Computed values

Compound, Symmetry, System, Theory, Remark, Result, observed
Pd3Cu3Au2, Cmmm, +2% biaxial strain in the (001) plane, WC, -, "near-Fermi-level density of states (DOS, window half-width ≈ 0.2 eV) 0.460 states/eV per atom; strain energy per atom 4.296 meV atom⁻¹; average in-plane stress (tensile positive) 2.046 GPa", -
FeCo₂Ni, P4/mmm, -, r2SCAN meta-GGA, -, "near-Fermi-level density of states (DOS, window half-width ≈ 0.2 eV) 0.718 states/eV per atom; mean magnitude of the group velocity on the Fermi surface 4.263 10⁵ m/s; spin polarization P close to the Fermi level -65.59 %; C11 219.1 GPa; C12 227.7 GPa; C13 172.0 GPa", -
NaRuO₃, R3̄c, -, SevenNet-l3i5 (machine-learned potential), not the ground state, formation energy -1.14 eV per atom, -
AgRbK₂Cl₄, P2/m, -, PET-MAD-S 1.6 (machine-learned potential), without LO-TO splitting, ω_max(Γ) 203 cm^-1, -
YCu₂BiO₂Se₂, Cmm2, at 10 GPa, HSE06 hybrid DFT, -, calculated lowest direct bandgap 2.489 eV, -
YMnNiP₂, I4̄m2, -, DFT (PBEsol), -, "near-Fermi-level density of states (DOS, window half-width ≈ 0.2 eV) 0.752 states/eV per atom", -
Pb₆SSe₄Te, P3m1, -, N12, -, mean atomic volume 29.3 Å³ per atom, -
C₃Se₈, P1̄, -, DFT-LDA, -, calculated E_gap 0.95 eV, -
AlCo, Pnma, -, optB88-vdW, -, "near-Fermi-level density of states (DOS, window half-width ≈ 0.2 eV) 0.880 states/eV per atom", -
ScSe₂, Pmmn, -, DFT (PBEsol), -, "near-Fermi-level density of states (DOS, window half-width ≈ 0.4 eV) 0.190 states/eV per atom", -
TiPdGe, Pnma, -, DFT (PBEsol), -, "near-Fermi-level density of states (DOS, window half-width ≈ 0.4 eV) 0.470 states/eV per atom", -
MnCo₇, Fm3̄m, +1% biaxial strain in the (001) plane, MEAM (force field), -, strain energy per atom 1.695 meV atom⁻¹; average in-plane stress (tensile positive) 2.402 GPa, -
La₆SbPO₆, Cm, -, HSE06 hybrid DFT, -, calculated lowest direct bandgap 1.371 eV, -
Pt₈Ni, I4/mmm, -, DFT (PBEsol), -, transverse wave speed c_T in a polycrystalline solid 2.014 km s⁻¹; elastic Debye temperature θ_D 276.4 K, -
FeIr₄In₃, P4/mmm, -, DFT (PBEsol), -, bulk modulus K 214 GPa, -
Ba2SiO4, P21/m, -3.6% biaxial strain in the (100) plane, r²SCAN50, -, calculated lowest direct bandgap 9.384 eV, -
AuGaTe2, I-42d, -, DFT-LDA, -, mean atomic volume 28.6 Å³ per atom, -
SrGeCl₆, R3̄m, -, DFT (PBEsol), -, lowest ω_opt(Γ) (< 0 if imaginary) -28.37 cm^-1, -
AlGaS₂Te, Pmm2, -, r2SCAN meta-GGA, -, calculated lowest direct bandgap 2.727 eV, -
Zn₃HgSe₄, Pmm2, -, SevenNet-l3i5 (machine-learned potential), -, bulk modulus K 52 GPa, -
WHfTe₄, Cm, -, rev-vdW-DF2, doubtful: it includes the strain energy of another functional's geometry, formation energy -0.30 eV per atom, -
RbMgAgTe₂, Cmme, -, MS2, doubtful: it includes the strain energy of another functional's geometry, formation energy -0.74 eV per atom, -
Cd₅S₂Se₃, I4/mmm, "-3.6% uniaxial strain along [001], other dimensions held", WC, -, "near-Fermi-level density of states (DOS, window half-width ≈ 0.2 eV) 0.238 states/eV per atom; strain energy per atom 14.57 meV atom⁻¹; uniaxial stress σ (positive in tension) -6.524 GPa", -
BaLaCoRuO₆, I4̄, -, MACE-MPA-0 (machine-learned potential), -, lowest ω_opt(Γ) (< 0 if imaginary) -83.22 cm^-1, -
MgZn3Hg2S6, P1, -, DFT (PBEsol), -, hole effective mass (harmonic mean over directions) 0.363 mₑ; arithmetic mean of the Voigt and Reuss shear moduli 23.68 GPa; Hill Young's modulus E_H 63.64 GPa; ν_VRH 0.344; longitudinal sound speed in the polycrystalline material 4.368 km s⁻¹, -
Au₃In, Pmmn, -, r2SCAN meta-GGA, -, mean atomic volume 18.4 Å³ per atom, volume 17.98 Å³/atom (diffraction)
CdZnTe₂, P4̄m2, "+3% uniaxial strain along [110], other dimensions held", AM05, -, electron effective mass 0.06 mₑ, -
Pb2Cd2ZnSe5, Cm, -, OFR2, doubtful: it includes the strain energy of another functional's geometry, formation energy -0.55 eV per atom, -
tetragonal strontium molybdate, -, at 8 GPa, DSH, -, calculated lowest direct bandgap 6.789 eV, -
Co₂PtGeSi₂, P4/mmm, -, DFT (PBEsol), -, "near-Fermi-level density of states (DOS, window half-width ≈ 0.2 eV) 0.668 states/eV per atom", -
L12 trinickel silicide, -, +1.2% shear strain between [110] and [001], OFR2, -, "near-Fermi-level density of states (DOS, window half-width ≈ 0.2 eV) 0.559 states/eV per atom; mean magnitude of the group velocity on the Fermi surface 1.525 10⁵ m/s; strain energy per atom 0.688 meV atom⁻¹; stress in shear 1.770 GPa", -
Ag₂Co₃, I4/mmm, -, DFT (PBEsol), -, volumetric mass density 10.06 g/cm³; avg. NN distance r_NN 2.507 Å; lattice parameter along the a axis 2.675 Å; unit-cell parameter c 18.11 Å; average nearest-neighbor distance at the 12-coordinate Ag site 2.768 Å, -